PBE+U run on rhombohedral MgCoMn3O8 (R-3m) finished: largest local magnetic moment (spin contribution) = 3.200 μB
GGA-PBE run on alpha-manganese sulfide (remark: not the ground state) finished: largest local magnetic moment (spin contribution) = 4.130 μB, S-wave velocity of the polycrystalline material = 3.054 km s⁻¹, elastic Debye temperature θD = 392.2 K [lab value: ordered moment = 5 μB (α, for Mn, 4.2 K), Debye temperature = 318 K (diffraction, neutral-atom scattering factors, X-ray Debye-Waller factors)]
r2SCAN meta-GGA run on beta-copper pyrophosphate finished: largest local magnetic moment (spin contribution) = 0.726 μB
HSE06 hybrid DFT run on orthorhombic BaSrRu2O6 (Imm2), biaxially strained by +2% in the (001) plane finished: largest local magnetic moment (spin contribution) = 1.123 μB
GGA-PBE run on tetragonal Cr2CoB (I-4) finished: largest local magnetic moment (spin contribution) = 0.000 μB
GGA-PBE run on orthorhombic Y2Mn3Ge5 (Ibam) finished: largest local magnetic moment (spin contribution) = 2.080 μB
GGA-PBEsol run on Ca3VSe4 (Pm-3m) (remark: doubtful) finished: largest local magnetic moment (spin contribution) = 2.620 μB
GGA-PBE run on rhombohedral Mn2PI (R-3m) finished: largest local magnetic moment (spin contribution) = 3.733 μB
PBEsol+U run on hexagonal FeI3O9 (P6_3) (remark: not the ground state) finished: largest local magnetic moment (spin contribution) = 4.252 μB [lab value: ordered moment = 4.08 μB (for Fe, 1.6 K, neutron powder diffraction)]
HSEsol run on vacancy-ordered double perovskite Rb2MoCl6 finished: largest local magnetic moment (spin contribution) = 1.785 μB
PBE+U run on triclinic FeNiMn4O8 (P1) finished: largest local magnetic moment (spin contribution) = 4.520 μB
HSE06 hybrid DFT run on LaFe3O6 (P3m1) (remark: not the ground state) finished: largest local magnetic moment (spin contribution) = 4.081 μB
r2SCAN meta-GGA run on cubic SrVO3 (Pm-3m) finished: largest local magnetic moment (spin contribution) = 1.001 μB
r2SCAN meta-GGA run on Na2Ti8CrO19 (C2/m) finished: largest local magnetic moment (spin contribution) = 2.210 μB
PBE+U run on Tl6CoO4 (P42/nmc) finished: largest local magnetic moment (spin contribution) = 2.640 μB
r2SCAN meta-GGA run on cubic Pb2ZrRuO6 (Fm-3m) (remark: doubtful) finished: largest local magnetic moment (spin contribution) = 1.117 μB
PBE+U run on PbFeMoO5 (P-1) finished: largest local magnetic moment (spin contribution) = 3.710 μB
SCAN run on CdCl2-type nickel chloride, at 3 GPa finished: largest local magnetic moment (spin contribution) = 1.607 μB [lab value: NiCl2 (CdCl2 type, R-3m) at ambient pressure: ordered moment = 2.11 μB (for Ni)]
GGA-PBE run on monoclinic vanadium dioxide (P2_1/c), lattice fixed to that of ZrO2 finished: largest local magnetic moment (spin contribution) = 1.034 μB
WC run on MnBi2Te4, sheet, +3% biaxial strain in its plane finished: largest local magnetic moment (spin contribution) = 4.316 μB
r2SCAN meta-GGA run on orthorhombic Cs2Cu3FeO4 (Ibam) finished: largest local magnetic moment (spin contribution) = 3.810 μB
PBE+U run on tetragonal iron(II) oxide (P4_2/mmc) (remark: not the ground state) finished: largest local magnetic moment (spin contribution) = 3.771 μB [lab value: FeO (Fm-3m): ordered moment = 4.03 μB (for Fe, for the composition Fe₀.₉₉O, at 8 K, by neutron diffraction, on a powder)]
GGA-PBE run on HfVP (Pnma) finished: largest local magnetic moment (spin contribution) = 0.000 μB
PBE+U run on Mn7ZnO12 (R-3) finished: largest local magnetic moment (spin contribution) = 3.960 μB